First-principles data

At the DFT-PBE level, cubic silver oxide (-2.4% (001) biaxial strain, out-of-plane dimension fixed) shows a calculated energy gap of 0.00 eV. In the lab, unstrained Ag2O (Pn-3m) shows a band gap of 1.34 eV (powder, UV-Vis diffuse reflectance). According to DFT-PBE, Mn6Zn2BN (P4/mmm) has an average volume per atom of 11.7 A^3/atom.